Computed values

We ran PBE0 on zinc-blende GaN [F-43m, #216] and found that its cell parameter a is 4.497 Å. As measured, it has a = 4.51 Å (cubic).
When hexagonal InN is calculated with optB86b-vdW, the cell parameter a is 3.556 Å and the cell parameter along the c axis is 5.753 Å. Experimentally, InN (P63mc) has a = 3.533, c = 5.693 Å (300 K).
We ran rVV10 on tetragonal TiBe12 and found that its cell parameter a is 7.309 Å and its cell parameter along the c axis is 4.124 Å. Experiment gives it a = 7.376, c = 4.2 Å (powder, 303 K, X-ray diffraction).
We ran vdW-DF2 on Zn3P2S8 [P-4n2, #118] and found that its cell parameter a is 8.020 Å and its cell parameter along the c axis is 9.456 Å. Experimentally, it has a = 7.823, c = 9.053 Å (diffraction).
We ran r2SCANh on FeB-type LaSi and found that its cell parameter a is 8.450 Å, its lattice parameter b is 4.023 Å and its cell parameter along the c axis is 6.079 Å. Experiment gives it a = 8.392, b = 3.999, c = 6.062 Å (X-ray diffraction, on the paper's own axes).
When lorandite (TlAsS2) is calculated with PBE0, the cell parameter a is 6.308 Å, the lattice parameter b is 11.510 Å, the cell parameter along the c axis is 12.893 Å and the interaxial angle β is 104.96 deg.
We ran optB88-vdW on B2 ScAl [Pm-3m, #221] and found that its cell parameter a is 3.369 Å. In the lab, ScAl (Pm-3m) shows a = 3.45 Å (CsCl type, 298 K).
We ran DFT-PBEsol on 2H-MoSe2 and found that its cell parameter a is 3.270 Å. Experiment gives it a = 3.289, c = 12.92 Å (2H, powder X-ray diffraction).
We ran hybrid DFT (HSE06) on NaYTe4O10 [P42/nbc, #133] and found that its cell parameter a is 8.979 Å and its cell parameter along the c axis is 13.357 Å. As measured, it has a = 8.934, c = 13.485 Å (298 K, diffraction).
When ordered Ba0.5Sr0.5TiO3 [Fm-3m, #225] is calculated with SCAN, the cell parameter a is 7.891 Å.
When PdIn [Pm-3m] is calculated with AM05, the cell parameter a is 3.243 Å. Experiment gives it a = 3.243 Å.
We ran revTPSS on hematite (Fe2O3) and found that its cell parameter a is 5.002 Å and its cell parameter along the c axis is 13.783 Å. As measured, it has a = 5.036, c = 13.749 Å (α, hematite).